r2SCAN, of the electrons alone, at long wavelengths run on CsCuZrSe3 (Cmcm) finished: refraction index = 2.917, birefringence = 1.046
derived from a search for surface states (r2SCAN) run on Sr3Al3Ge2SbO14 (P321) finished: bulk bandgap retention at the surface with a semilocal functional = 72 %
r²SCAN run on SrCa₃Hf₄O₁₂ (Pm) finished: average volume per atom = 13 Å3/atom
r²SCAN run on Fe7Ge (I4/mmm), (116) surface finished: E_surf = 2.2 J m-2
DFT-LDA run on Cd₄BeSe₅ (I4̄) finished: net magnetic moment μ = 0.0 Bohr magnetons per atom
r²SCAN run on schreibersite (Fe₃P) finished: D_calc = 7.27 g/cm^3, decomposition energy (negative if stable) = -25 meV/atom, crystal binding energy relative to isolated atoms = 4.61 eV per atom, total DOS at the Fermi energy = 0.50 per eV per atom [measured: density = 7.11 g/cm³ (Fe3P type)]
r²SCAN run on (100) A15 Nb surface finished: E_surf = 2.2 J m-2 [measured: Nb (Im-3m): mean surface energy = 2.1 J/m² (high temperature, printed temperature unit doubtful)]
r²SCAN run on (221) Sc₃In₅ surface (Cmmm) (remark: on (221), with the saddle 0.04 eV below the gas) finished: dissociative adsorption barrier of gas-phase NH₃ (r2SCAN) = 0.00 eV
HSE run on Cu4In3AlSe8 (P1) finished: computed bandgap = 1.1 eV [measured: CuIn0.75Al0.25Se2 (alloy, I-42d): band gap = 1.2 eV (film, optical transmission)]
r²SCAN run on Cu₇AgP₁₆ (P1) finished: computed bandgap = 1.0 eV
r²SCAN run on (103) CaNi₂Al₅ surface (Immm), treated as non-magnetic finished: work function φ = 4.1 eV
r2SCAN+rVV10 run on Ag₁₆Sn₇IrTe₈S₁₆ (Fmm2) finished: D_calc = 5.63 g/cm^3, decomposition energy (negative if stable) = 110 meV/atom, crystal binding energy relative to isolated atoms = 3.36 eV per atom, total DOS at the Fermi energy = 0.00 per eV per atom